- SnHgAg2STe3 (Cm), at 6 GPa: HSE06 computed E_gap 1.04 eV
- RbTaOI2Br2 (C2): rSCAN computed E_gap 1.29 eV
- LuSeO3F (P21/m), in the InSeO3F lattice: HSE06 computed E_gap 5.20 eV
- zinc-blende magnesium selenide, (110) biaxial strain, ε∥ = -2.25%, ε⊥ = 0: PBE0 computed E_gap 4.44 eV [measured: unstrained MgSe (zinc blende, F-43m): band gap 4.05 eV (300 K)]
- CdAg2SiS4 (Pmn21), -2.4% biaxial strain parallel to (010): HSE06 computed E_gap 2.23 eV [measured: unstrained CdAg2SiS4 (Pmn21): band gap 2.56 eV (powder, diffuse reflectance)]
- Ga3PAs2 (I-4m2): vdW-DF-cx computed E_gap 0.71 eV
- wurtzite cadmium oxide (P63mc), initialized in the wurtzite phase: WC computed E_gap 0.00 eV [measured: CdO (phase not stated): band gap 0.84 eV (indirect)]
- IrMoNbZr (F-43m): optB88-vdW computed E_gap 0.00 eV